First-principles data

Within DFT (LDA), ThSi2-type BaGe2 in I41/amd is found to have a volume per atom of 26 Å³/atom. When BaGe2 (I41/amd) is measured, the volume is 27.76 Å³/atom (diffraction).